Computed values

Crystal	Symmetry	Functional	Remark	Result	experiment
HNa	F-43m, No. 216	DFT-HSE06	-	calculated energy band gap 4.62 eV	-
Ti6InPb	R-3m	DFT-r2SCAN	-	modulus of elasticity in shear 38 GPa; E 102 GPa	-
PuF4	I41/amd	DFT-r2SCAN	-	heat of formation -3.80 eV/atom	PuF4 (C2/c): formation enthalpy -1850 kJ/mol (298 K)
MnSe	R3m, No. 160	DFT-PBE	-	largest atom-resolved magnetic moment 3.94 μB; saturation magnetic polarisation J_s 0.46 T; abs(P(E_F)) 4 %; min(E_non-FM) − E_FM -177 meV per magnetic atom	-
Ga2Ge2La	P63/mmc, No. 194	DFT-PBE	-	magnetic moment 0.00 Bohr magnetons per atom	-
As3CuK3Zn2	P-62m, No. 189	DFT-r2SCAN	metallic, and in good metals electrons carry most of the heat	Debye sound velocity 2.57 km/s; maximum speed of sound in any direction 5.08 km/s; minimum sound velocity over all directions 1.90 km/s; acoustic impedance Z (polycrystal) 15.9 MRayl; Cahill minimum thermal conductivity κ_min at 300 K 0.54 W m⁻¹ K⁻¹	-
Li3O4Os	I4/mmm, No. 139	DFT-r2SCAN	-	largest atom-resolved magnetic moment 1.11 μB; saturation magnetic polarisation J_s 0.00 T	-
OSTi	Pmmn, No. 59	DFT-PBE	-	cell volume per atom 17.8 Å³ per atom	-
Cr2NaO4	Cmcm, No. 63	DFT-PBEsol	-	energy width W of the d bands nearest the Fermi level 2.25 eV; magnitude of the largest tight-binding hopping matrix element of the frontier d bands 0.391 eV; spread in frontier d-orbital energies ε_d 0.29 eV	-
ScNb2Ga2	P4/nmm	DFT-PBE	-	cell volume per atom 18.4 Å³ per atom	-
FeSb2	Pnnm, No. 58	DFT-r2SCAN	-	cell volume per atom 21.1 Å³ per atom	volume 20.32 Å³/atom (diffraction)
Fe2O4Pb	Ama2, No. 40	r²SCAN+U	-	calculated minimum direct band gap 3.33 eV	-